Calculated properties

3R-tantalum disulfide | rev-vdW-DF2 | cell volume per atom: 19.3 Å³/atom; vs observed: TaS2 (Fmm2): volume = 35.06 Å³/atom (diffraction)
trigonal WTi₃Se₅TeS₂ in P3m1, no. 156 | rVV10 | cell volume per atom: 22.4 Å³/atom